Crystal	Space group	System	Theory	Remark	Volume per atom [Å3/atom]	measured
Ba3NiO4	No. 167	-	PET-OMat-S (machine-learned potential)	-	19.2	-
NiAs-type niobium monosulfide	-	under uniaxial strain of +1% in the [1-100] direction	DFT-PBEsol	-	15.2	unstrained NbS (P63/mmc): volume 15.42 Å³/atom (diffraction)
2H-silicon carbide	No. 186	under uniaxial strain of +2.4% in the [1-100] direction	DFT-r2SCAN	-	10.5	unstrained SiC (P63mc): volume 10.34 Å³/atom (diffraction)
CaIr2SiP	No. 107	-	PET-OMat-S (machine-learned potential)	-	16.4	-
V2MoRuN2	No. 5	-	DFT-PBEsol	doubtful: it relaxed to a cell whose proportions differ from the given one's by over 8%	10.9	-
InAl5As3P3	No. 156	-3% (0001) biaxial strain	r²SCAN+D3(BJ)	-	21.3	-
SnHg2ZnTe4	No. 115	-	DFT (LDA)	-	33.7	-
MgRuAs	No. 129	-	rMS-RPBEl	-	17.2	-